First-principles data

B1 NaBr, +3% biaxial strain in the (111) plane by DFT-PBEsol -> lowest Γ-point phonon frequency excluding acoustic modes (imaginary reported as negative) 126.3 1/cm
Mg2Si [#225], -0.75% uniaxial strain along [110] by hybrid DFT (HSE06) -> calculated E_gap 0.5 eV; vs experiment: unstrained Mg2Si (Fm-3m): band gap 0.77 eV (extrapolated to 0 K)